Simulation summary

hexagonal Ni-Sn compound Ni3Sn in P63/mmc (+2.4% uniaxial strain parallel to [1-100]) was studied in MACE-MPA-0 (machine-learned potential), where its V/N equals 13.0 A^3/atom. When unstrained Ni3Sn (P63/mmc) is measured, the volume is 12.89 Å³/atom (diffraction).
rhombohedral magnesium zinc oxide MgZnO2 in R3m (at a pressure of 4 GPa) was studied in DFT-PBEsol, where its V/N equals 11.5 A^3/atom.
Ti3Rh5 in P4/mmm was studied in DFT-HSE06, where its V/N equals 14.5 A^3/atom. Measurements on Ti3Rh5 (Pbam) find a volume of 14.24 Å³/atom (diffraction).
Within DFT-PBEsol, rhombohedral francium potassium iodide FrKI2 in R-3m is found to have a V/N of 50.4 A^3/atom.
Within r2SCAN+SOC, orthorhombic Li3NaK4S2Se2 in Fmm2 is found to have a V/N of 24.1 A^3/atom.
ZnSiN2 in R3m (-1.5% biaxial strain in the (10-10) plane) was studied in r2SCAN+D3(BJ), where its V/N equals 10.2 A^3/atom.
Within DFT-r2SCAN, tetragonal Mg2SeTe in P4/mmm is found to have a V/N of 23.5 A^3/atom.
Within DFT-r2SCAN, rhombohedral Pd-Ni-Sn compound PdNi2Sn4 in R-3m (at a pressure of 12 GPa) is found to have a V/N of 17.5 A^3/atom.
orthorhombic potassium lithium tin telluride K2Li2SnTe4 in C222 was studied in r2SCAN+D3(BJ)-ATM, where its V/N equals 33.8 A^3/atom.
Within SevenNet-0 (machine-learned potential), A15 IrV3 (-3% uniaxial strain parallel to [001]) is found to have a V/N of 13.7 A^3/atom. Measurements on unstrained IrV3 (Pm-3n) find a volume of 13.70 Å³/atom (diffraction).
CaGe2O5 in P-1 was studied in SevenNet-l3i5+D3(BJ) (machine-learned potential), where its V/N equals 11.5 A^3/atom. When CaGe2O5 (P-1) is measured, the volume is 11.35 Å³/atom (diffraction).
OsC4O4 in Ibam was studied in rVV10, where its V/N equals 15.6 A^3/atom. In the lab, OsC4O4 (P21/c) shows a volume of 15.84 Å³/atom (diffraction).